First-principles data

When Cs2AgCuO2 in #12 is calculated with DFT-r2SCAN, the average volume per atom is 28 Å^3/atom.
We ran r2SCAN+rVV10 on BiAl4Se5 in #38 and found that its average volume per atom is 26 Å^3/atom.
When NaCu2F6 in #74 is calculated with DFT-r2SCAN, the average volume per atom is 14 Å^3/atom.
When PdCuAu in #123 is calculated with DFT-r2SCAN, the average volume per atom is 15 Å^3/atom.
We ran DFT-r2SCAN on Li2CrO4 in #63 and found that its average volume per atom is 11 Å^3/atom. Experiment gives Li2CrO4 (R-3) a volume of 12.68 Å³/atom (diffraction).
When CsSnCl3 in R3m is calculated with r2SCAN+rVV10, the average volume per atom is 34 Å^3/atom. In the lab, CsSnCl3 (Pm-3m) shows a volume of 33.35 Å³/atom (diffraction).
When RbO2 in #139 is calculated with DFT-r2SCAN, the average volume per atom is 19 Å^3/atom. In experiments on it, the volume is 21.23 Å³/atom (diffraction).
We ran DFT-r2SCAN on Fe2(NH3)2S3 in #155 and found that its average volume per atom is 15 Å^3/atom.
We ran DFT-PBE on Sc4O in Pm-3m and found that its average volume per atom is 19 Å^3/atom.
When PtGaAl in #216 is calculated with DFT-PBEsol, the average volume per atom is 17 Å^3/atom.
When ClF2 in P-1 is calculated with r2SCAN+rVV10, the average volume per atom is 16 Å^3/atom.
When DyS in Fm-3m is calculated with DFT-PBE, the average volume per atom is 21 Å^3/atom.
When Ti4MoB2As in #140 is calculated with DFT-r2SCAN, the average volume per atom is 13 Å^3/atom.
When Cs5GdO4 in #82 is calculated with DFT-PBE, the average volume per atom is 30 Å^3/atom.
We ran DFT-r2SCAN on Li2YAu4 in #139 and found that its average volume per atom is 18 Å^3/atom.
We ran DFT-PBE on Ni2SiO4 in Fd-3m and found that its average volume per atom is 10 Å^3/atom. Experimentally, it has a volume of 9.30 Å³/atom (296 K, diffraction).
When trirutile LiMgFeF6 in #102 is calculated with PBE+U, the average volume per atom is 11 Å^3/atom.
We ran DFT-r2SCAN on CsTl2Br2Cl in #139 and found that its average volume per atom is 39 Å^3/atom.
When Fe4Co3Ni in #166 is calculated with DFT-r2SCAN, the average volume per atom is 11 Å^3/atom.
We ran r2SCAN+rVV10 on FeTaO4 in #109 and found that its average volume per atom is 11 Å^3/atom.
We ran DFT-r2SCAN on Ni3I2O12 in #147 and found that its average volume per atom is 12 Å^3/atom.
When Na3Sr3AlP4 in P63mc is calculated with r2SCAN+rVV10, the average volume per atom is 25 Å^3/atom.
We ran r2SCAN+U+rVV10 on Sr3Co2O5Cl2 in #68 and found that its average volume per atom is 15 Å^3/atom. In experiments on Sr3Co2O5Cl2 (I4/mmm), the volume is 15.33 Å³/atom (diffraction).
We ran DFT-r2SCAN on Ra4Cu3TeO12 in #12 and found that its average volume per atom is 14 Å^3/atom.